First-principles data

[GGA-PBE] Sr2N in R-3m, on the lattice of Ca2N: mean distance to the closest neighbouring atom = 2.500 Å, average distance from the Sr site to its 3 nearest neighbors = 2.500 Å
[GGA-PBEsol] B1 ZnO, (001) plane strained biaxially by +1%: computed Eg (direct) = 2.114 eV [experimental value: unstrained ZnO (P63mc): band gap = 3.4 eV (298 K)]
[GGA-PBEsol] PbCdSe₂ (lead cadmium selenide) in R3̄m, No. 166 (remark: doubtful: the gap is so narrow that the bands may be inverted): hole effective mass (harmonic mean over directions) = 0.413 m_0
[SevenNet-l3i5 (machine-learned potential)] L12 Pt₃Pb: formation energy = -0.10 eV atom⁻¹
[GGA-PBEsol] hexagonal ZnTe in P6₃mc, No. 186, -2% [0001] uniaxial strain: cell volume per atom = 27.6 Å³ per atom [experimental value: unstrained ZnTe (P63mc): volume = 27.59 Å³/atom (diffraction)]
[PW91] Ni₉Pt₂Pd intermetallic in P4/mmm, No. 123: magnetic moment = 0.60 Bohr magnetons per atom
[PBE0@PBE] hexagonal Rb3Sb in P63/mmc, -4.5% uniaxial strain along [1-100], other dimensions held (remark: doubtful: the step to a band edge, which was taken from another method's bands, may not hold here): computed energy band gap = 1.29 eV [experimental value: unstrained Rb3Sb (β, Fm-3m): band gap = 1.0 eV]
[GGA-PBEsol] MnCoSn2O6 in R3, -3.6% biaxial strain in the (0001) plane: length of lattice vector a = 5.094 Å, c-axis lattice parameter = 14.81 Å, density ρ = 6.693 g/cm³, mean distance to the closest neighbouring atom = 2.015 Å, shortest O nearest-neighbour distance = 1.993 Å, distance from oxygen to the furthest atom in its first coordination sphere = 2.218 Å
[GGA-PBE] Ba₂TiRuO₆ (barium titanium ruthenium oxide) in P4/mmm, No. 123, pressure: 2 GPa: ΔV/V0 = -1.187 %
[GGA-PBE] AuTaN₂ (gold tantalum nitride) in R3̄m, No. 166: cell volume per atom = 13.6 Å³ per atom
[PBE+SOC] GeS in Fm3̄m, No. 225, lattice parameters set to GeSe values: computed Eg (direct) = 0.222 eV [experimental value: unstrained GeS (Pnma): smallest direct gap = 1.7 eV (single crystal, 20 K, photoreflectance)]
[MACE-MPA-0 (machine-learned potential)] CoAl₅ intermetallic in R3̄c, No. 167: bulk modulus = 106 GPa